LaB6 (Pm-3m): theory against experiment

Lattice constant a. Calculations give 4.137 Å with HSE06 hybrid DFT, 4.17 Å with LAK, 4.153 Å with DFT (PBE), 4.115 Å with revPBE+D3, 4.144 Å with rev-vdW-DF2, 4.141 Å with r2SCAN0, 4.098 Å with DFT-LDA, 4.152 Å with r2SCAN meta-GGA, 4.143 Å with SCAN, 4.195 Å with vdW-DF2, 4.131 Å with DFT (PBEsol), 4.139 Å with PBE0, 4.164 Å with rVV10 and 4.14 Å with vdW-DF3-opt2. Experiment gives 4.157 Å (cubic hexaboride, 300 K, powder XRD), 4.153 Å (cubic hexaboride, 10 K, neutron powder diffraction), 4.153 Å (cubic, CsCl type) and 4.145 Å.

Young's modulus. Calculations give 326 GPa with HSE06 hybrid DFT, 332 GPa with r2SCAN0, 322.5 GPa with DFT (PBEsol), 338.3 GPa with DFT-LDA, 326 GPa with revTPSS, 346 GPa with HSE06+D3, 267 GPa with MACE-MPA-0 (machine-learned potential), 342 GPa with r2SCAN+D3, 219 GPa with SevenNet-l3i5 (machine-learned potential), 320 GPa with PBE0, 312 GPa with DFT (PBE), 298 GPa with RPBE, 307.9 GPa with optB88-vdW and 334 GPa with r2SCAN meta-GGA. In the lab it is 478 GPa (CaB6 type).

Thermal expansion at 300 K. Calculations give 8.8 10⁻⁶/K with PET-MAD, quasi-harmonic to first order (on a structure that the potential relaxed and DFT didn't), by a learned potential, 5.3 10⁻⁶/K with PBEsol, quasi-harmonic to first order, 5.5 10⁻⁶/K with PBEsol, fully quasi-harmonic, 5.08 10⁻⁶/K with DFT (PBEsol), 5.3 10⁻⁶/K with r2SCAN meta-GGA, 5.2 10⁻⁶/K with r2SCAN, quasi-harmonic to first order, 5.5 10⁻⁶/K with PET-OMat, quasi-harmonic to first order (on a structure that the potential relaxed and DFT didn't), by a learned potential and 5.3 10⁻⁶/K with r2SCAN, fully quasi-harmonic. Measurements give 6.4 10⁻⁶/K (cubic, ceramic) and 6.3 10⁻⁶/K (cubic).

Density. Calculations give 4.72 g/cm³ with DFT (PBE), 4.8 g/cm³ with DFT (PBEsol), 4.74 g/cm³ with r2SCAN+rVV10 and 4.726 g/cm³ with r2SCAN meta-GGA. In the lab it is 4.76 g/cm³ (cubic, 298 K), 4.73 g/cm³, 4.72 g/cm³ (cubic, CsCl type) and 4.61 g/cm³ (288 K).

Poisson's ratio. Calculations give 0.202 with AM05, 0.202 with rev-vdW-DF2, 0.2 with DFT-LDA, 0.203 with DFT (PBEsol), 0.197 with BLYP, 0.205 with vdW-DF-cx, 0.199 with BEEF-vdW, 0.191 with r2SCAN meta-GGA, 0.203 with HSE06 hybrid DFT, 0.19 with r2SCAN+D3, 0.198 with revTPSS, 0.21 with PBE0, 0.202 with DFT (PBE) and 0.206 with B3LYP. Measurements give 0.2.

Highest zone-center phonon (calculated without LO-TO splitting). Calculations give 1273 cm⁻¹ with RPBE+D3, 1151 cm⁻¹ with CHGNet 0.3.0 (machine-learned potential), 1254 cm⁻¹ with DFT (PBE), 1258 cm⁻¹ with r2SCAN meta-GGA, 1281 cm⁻¹ with WC, 1287 cm⁻¹ with PBEsol+SOC, 1246 cm⁻¹ with MACE-MPA-0 (machine-learned potential), 1292 cm⁻¹ with DFT-LDA, 1292 cm⁻¹ with DFT (PBEsol), 1254 cm⁻¹ with SevenNet-l3i5 (machine-learned potential), 1032 cm⁻¹ with PET-MAD-S 1.6 (machine-learned potential), 1234 cm⁻¹ with PET-OMAD-S (machine-learned potential), 1263 cm⁻¹ with PET-OMat-S (machine-learned potential) and 1263 cm⁻¹ with LAK. Experiment gives 1258 cm⁻¹ (single crystal, A1g mode, highest of the Raman-active modes, Raman scattering), 1256 cm⁻¹ (single crystal, A1g mode, highest of the Raman-active modes, Raman scattering) and 1262 cm⁻¹ (single crystal, A1g mode, highest of the Raman-active modes, Raman scattering).

Superconducting temperature. Calculations give 0 K with anisotropic Eliashberg theory in PBEsol, 0 K with r2SCAN meta-GGA and 0 K with isotropic Eliashberg theory in PBEsol. Experiment gives 0.1 K (powder, high-purity) and 0.122 K (inductive).

Debye temperature. Calculations give 803.3 K with AM05, 769.8 K with PET-OMat-S (machine-learned potential), 793.9 K with DFT (PBE), 719.9 K with MACE-MPA-0 (machine-learned potential), 666.6 K with PET-MAD-S 1.6 (machine-learned potential), 788.7 K with optB88-vdW, 783 K with BLYP, 821.9 K with DFT-LDA, 821.1 K with r2SCAN+rVV10, 648.1 K with SevenNet-l3i5 (machine-learned potential), 823 K with r2SCAN meta-GGA and 804.7 K with DFT (PBEsol). Measurements give 396 K, 438 K (calorimetric) and 710 K (diffraction, x-ray).

C12. Calculations give 24.43 GPa with r2SCAN+rVV10, 25.9 GPa with BEEF-vdW, 24.1 GPa with MS2, 29.2 GPa with rVV10, 24 GPa with revPBE, 23.69 GPa with r2SCAN meta-GGA, 24.8 GPa with SCAN, 156.5 GPa with PET-OMAD-S (machine-learned potential), 27.2 GPa with PBE0, 26.37 GPa with DFT (PBEsol), 25.55 GPa with DFT (PBE), 28.7 GPa with DFT-LDA, 25.9 GPa with HSE06 hybrid DFT and 28.5 GPa with PET-OMat-S (machine-learned potential). In the lab it is 18 GPa (single crystal, 200 K, ultrasonic) and 18.2 GPa (single crystal, 300 K, sound velocity).

Formation energy. Calculations give -0.563 eV/atom with WC, -0.641 eV/atom with r2SCAN+D4, -0.567 eV/atom with DFT-LDA, -0.597 eV/atom with PBE0, -0.577 eV/atom with optB86b-vdW, -0.566 eV/atom with MS2, -0.555 eV/atom with revPBE, -0.552 eV/atom with PET-OMat-S (machine-learned potential), -0.554 eV/atom with vdW-DF2, -0.628 eV/atom with r2SCAN meta-GGA, -0.634 eV/atom with r2SCANh, -0.634 eV/atom with r2SCAN+rVV10, -0.561 eV/atom with DFT (PBE) and -0.564 eV/atom with DFT (PBEsol). Experiment gives -400.4 kJ/mol, or -0.5928 eV/atom (formation enthalpy, 298 K, solution calorimetry in Pt) and -400 kJ/mol, or -0.592 eV/atom (formation enthalpy, cubic hexaboride).